{"formula": "iron monoboride", "sg": "#141", "xc": "DFT-PBEsol", "electronic density of states near the Fermi level (within about 0.4 eV) [states/eV per atom]": 0.699, "spin polarization ratio near the Fermi energy [%]": -59.73, "largest local spin magnetic moment μ_spin [μ_B]": 1.353, "observed": "FeB (Pnma): ordered moment = 1.1 μB (for Fe, 4 K, magnetisation)"}
{"formula": "CaO4Ti2", "sg": "#63", "case": "substitutional Al impurity at the Ti site (Al_Ti), 1 of 12 replaced", "xc": "DFT-PBEsol", "electronic density of states near the Fermi level (within about 0.4 eV) [states/eV per atom]": 0.397}
{"formula": "Au9Ti", "sg": "#12", "case": "neutral vacant Au site (Va_Au) (site 1 of 5), periodic cell with 30 atoms", "xc": "hybrid DFT (HSE06)", "electronic density of states near the Fermi level (within about 0.4 eV) [states/eV per atom]": 0.354}
{"formula": "Al3Hf2Ru", "sg": "#166", "case": "neutral Al-on-Hf antisite defect (Al_Hf), periodic cell with 24 atoms", "xc": "DFT (r2SCAN)", "electronic density of states near the Fermi level (within about 0.4 eV) [states/eV per atom]": 0.660}
{"formula": "FeNb6Sn", "sg": "#200", "xc": "r2SCAN-L", "electronic density of states near the Fermi level (within about 0.4 eV) [states/eV per atom]": 1.062}
{"formula": "Co5Fe3SnTa3", "sg": "#8", "xc": "DFT-PBEsol", "electronic density of states near the Fermi level (within about 0.4 eV) [states/eV per atom]": 1.163, "spin polarization ratio near the Fermi energy [%]": -22.37, "largest local spin magnetic moment μ_spin [μ_B]": 1.812, "mixing enthalpy with respect to R3m Ta3Fe8Sn and R3m Ta3Co8Sn [meV/atom]": 0.402}
{"formula": "Y3Pt2Si3", "sg": "Cmcm", "xc": "hybrid DFT (HSE06)", "electronic density of states near the Fermi level (within about 0.4 eV) [states/eV per atom]": 0.248}
{"formula": "C3Hf2Ti", "sg": "#164", "case": "substitutional P impurity at the C site (P_C) (site 3 of 4), 1 of 24 replaced", "xc": "hybrid DFT (HSE06)", "electronic density of states near the Fermi level (within about 0.4 eV) [states/eV per atom]": 0.109}
{"formula": "CoITe", "sg": "#59", "case": "neutral I-on-Te antisite defect (I_Te), periodic cell with 24 atoms", "xc": "DFT (r2SCAN)", "electronic density of states near the Fermi level (within about 0.4 eV) [states/eV per atom]": 0.372, "spin polarization ratio near the Fermi energy [%]": 12.23, "total spin magnetic moment of the cell [μ_B]": 1.884, "largest local spin magnetic moment μ_spin [μ_B]": 0.588}
{"formula": "CoFeGaRu", "sg": "#216", "xc": "DFT-PBEsol", "electronic density of states near the Fermi level (within about 0.4 eV) [states/eV per atom]": 0.771, "spin polarization ratio near the Fermi energy [%]": 17.74, "largest local spin magnetic moment μ_spin [μ_B]": 2.819}
{"formula": "Mo2Ir3Co3", "sg": "Pm", "case": "neutral Co-on-Ir antisite (site 1 of 3), 32-atom cell", "xc": "DFT (r2SCAN)", "electronic density of states near the Fermi level (within about 0.4 eV) [states/eV per atom]": 0.616, "spin polarization ratio near the Fermi energy [%]": 2.14, "total spin magnetic moment of the cell [μ_B]": 14.52, "largest local spin magnetic moment μ_spin [μ_B]": 1.462}
{"formula": "Y4O", "sg": "Pm-3m", "xc": "rev-vdW-DF2", "electronic density of states near the Fermi level (within about 0.4 eV) [states/eV per atom]": 1.178}
{"formula": "ordered PdSe0.5S1.5", "sg": "#4", "xc": "DFT (LDA)", "electronic density of states near the Fermi level (within about 0.4 eV) [states/eV per atom]": 0.179}
{"formula": "ordered HfS1.2Se0.4Te0.4", "sg": "#8", "case": "substitutional vanadium impurity at the Hf site (next to 4 S, 1 Se and 1 Te), 1 of 10 replaced", "xc": "rVV10", "remark": "doubtful: it relaxed to a cell whose proportions differ from the given one's by over 8%", "electronic density of states near the Fermi level (within about 0.4 eV) [states/eV per atom]": 0.208, "spin polarization ratio near the Fermi energy [%]": 50.09, "total spin magnetic moment of the cell [μ_B]": 1.871, "largest local spin magnetic moment μ_spin [μ_B]": 1.627}
{"formula": "Al5Co6Ge", "sg": "#65", "xc": "DFT (r2SCAN)", "electronic density of states near the Fermi level (within about 0.4 eV) [states/eV per atom]": 0.405, "spin polarization ratio near the Fermi energy [%]": 47.86, "largest local spin magnetic moment μ_spin [μ_B]": 0.537}
{"formula": "AlCu2Ti3", "sg": "#123", "case": "substitutional Pt impurity at the Cu site (Pt_Cu), 1 of 8 replaced", "xc": "DFT (r2SCAN)", "electronic density of states near the Fermi level (within about 0.4 eV) [states/eV per atom]": 1.002}
{"formula": "ZrI2Cl", "sg": "Amm2", "xc": "rVV10", "electronic density of states near the Fermi level (within about 0.4 eV) [states/eV per atom]": 0.632, "GH [GPa]": 6.63, "modulus of elasticity (Hill average) [GPa]": 17.37, "νH": 0.310}
{"formula": "As7SbSc10Se2", "sg": "#6", "xc": "DFT (LDA)", "electronic density of states near the Fermi level (within about 0.4 eV) [states/eV per atom]": 0.289}
{"formula": "Fe25Ir2", "sg": "#160", "case": "pair in the far arrangement", "xc": "DFT-PBEsol", "remark": "doubtful", "electronic density of states near the Fermi level (within about 0.4 eV) [states/eV per atom]": 1.439, "spin polarization ratio near the Fermi energy [%]": 1.10, "total spin magnetic moment of the cell [μ_B]": 0.210, "largest local spin magnetic moment μ_spin [μ_B]": 1.153}
{"formula": "rock-salt TaC", "sg": "Fm-3m", "case": "Ti substituting for Ta, 1 in 27", "xc": "hybrid DFT (HSE06)", "electronic density of states near the Fermi level (within about 0.4 eV) [states/eV per atom]": 0.230}
{"formula": "Ti5Ni4P4", "sg": "P-1", "case": "Pt substituting for Ni, 1 in 8", "xc": "BEEF-vdW", "electronic density of states near the Fermi level (within about 0.4 eV) [states/eV per atom]": 0.690}
{"formula": "L12 Ni3Sn", "sg": "No. 221", "case": "Re on the Sn site, 1 of 8 replaced", "xc": "r2SCAN+SOC", "electronic density of states near the Fermi level (within about 0.4 eV) [states/eV per atom]": 0.661}
{"formula": "TaNi5", "sg": "F-43m", "xc": "TM", "electronic density of states near the Fermi level (within about 0.4 eV) [states/eV per atom]": 0.891}
{"formula": "FeIr6Pt", "sg": "#123", "xc": "DFT (r2SCAN)", "electronic density of states near the Fermi level (within about 0.4 eV) [states/eV per atom]": 1.024, "spin polarization ratio near the Fermi energy [%]": 14.98, "largest local spin magnetic moment μ_spin [μ_B]": 3.222}
{"formula": "HfInZr6", "sg": "#187", "xc": "DFT (LDA)", "electronic density of states near the Fermi level (within about 0.4 eV) [states/eV per atom]": 1.061}
{"formula": "N7Ti5Zr2", "sg": "#166", "case": "substitutional Pb impurity at the Ti site (Pb_Ti) (site 3 of 3), with 6.67% lead", "xc": "DFT-PBEsol", "electronic density of states near the Fermi level (within about 0.4 eV) [states/eV per atom]": 0.406}
{"formula": "FeIr2", "sg": "#11", "xc": "HSE12", "electronic density of states near the Fermi level (within about 0.4 eV) [states/eV per atom]": 0.514, "spin polarization ratio near the Fermi energy [%]": -2.46, "largest local spin magnetic moment μ_spin [μ_B]": 3.585}
{"formula": "Ca3In8Mg3", "sg": "#12", "case": "neutral vacant Ca site (Va_Ca) (17-fold site), periodic cell with 28 atoms", "xc": "HISS", "electronic density of states near the Fermi level (within about 0.4 eV) [states/eV per atom]": 0.280}
{"formula": "ScTiO", "sg": "P4/nmm", "case": "neutral O vacancy, 24-atom cell", "xc": "DFT-PBEsol", "electronic density of states near the Fermi level (within about 0.4 eV) [states/eV per atom]": 0.808}
{"formula": "TiSiNbGe3", "sg": "C2", "xc": "HSE12s", "electronic density of states near the Fermi level (within about 0.4 eV) [states/eV per atom]": 0.272}
{"formula": "ordered Zr0.5Ti0.5PdCuAl", "sg": "#115", "xc": "HSE03", "electronic density of states near the Fermi level (within about 0.4 eV) [states/eV per atom]": 0.361}
{"formula": "Ta3NiS6", "sg": "P6322", "xc": "DFT (LDA)", "electronic density of states near the Fermi level (within about 0.4 eV) [states/eV per atom]": 0.566, "spin polarization ratio near the Fermi energy [%]": -3.41, "largest local spin magnetic moment μ_spin [μ_B]": 0.542}